formula  symmetry  case  theory  remark  result  measured
tetragonal intermetallic Sc$_{3}$MgIn$_{2}$  P4/mmm  -  GGA-PBEsol  -  electron-phonon resistivity at 300 K 34.4 μΩ·cm  -
orthorhombic Al1 As3 In3 P1  Pmm2  -  HISS  -  volume 25.7 Å^3/atom  -
orthorhombic titanium tantalum silicide (TiTa$_{3}$Si$_{2}$)  Fmm2  -  GGA-PBEsol  -  ΔH$_{f}$ -0.65 eV atom⁻¹  -
KAuS3  C2/c  -  r²SCAN  without LO-TO splitting  top zone-centre optical mode 429 1/cm  -
tetragonal intermetallic Ba$_{5}$Ga  P4/mmm  -  rev-vdW-DF2  -  volume 52.0 Å^3/atom  -
rhombohedral strontium tin selenide (SrSnSe$_{2}$)  R$\bar{3}$m  -  r²SCAN  -  volume 29.6 Å^3/atom  -
AuBr3  P-1  at 1.5 GPa  DD-RSH-CAM  -  theoretical band-gap energy 1.76 eV  -
tetragonal vanadium boride (V$_{3}$B$_{2}$)  P4/mbm  -  AM05  -  ΔH$_{f}$ -0.78 eV atom⁻¹  formation enthalpy = -303.76 kJ/mol (298 K)
Hf2Au3Cu  P4mm  -  GGA-PBEsol  -  ΔH$_{f}$ -0.49 eV atom⁻¹  -
C49 zirconium disilicide  -  -2% biaxial strain in the (001) plane  r2SCAN+rVV10  -  volume 16.2 Å^3/atom  unstrained ZrSi2 (Cmcm): volume = 16.71 Å³/atom (diffraction)
hexagonal niobium ditelluride (NbTe$_{2}$)  P6$_{3}$/mmc  -  optB88-vdW  -  volume 28.3 Å^3/atom  NbTe2 (C2/m): volume = 26.20 Å³/atom (diffraction)
In4AlP5  I-4m2  -  GW (G₀W₀@r2SCAN)  -  theoretical band-gap energy 1.77 eV  Al0.2In0.8P (P63mc): band gap = 1.8 eV (nanostructure, 300 K, broad cathodoluminescence peak assigned to the shell)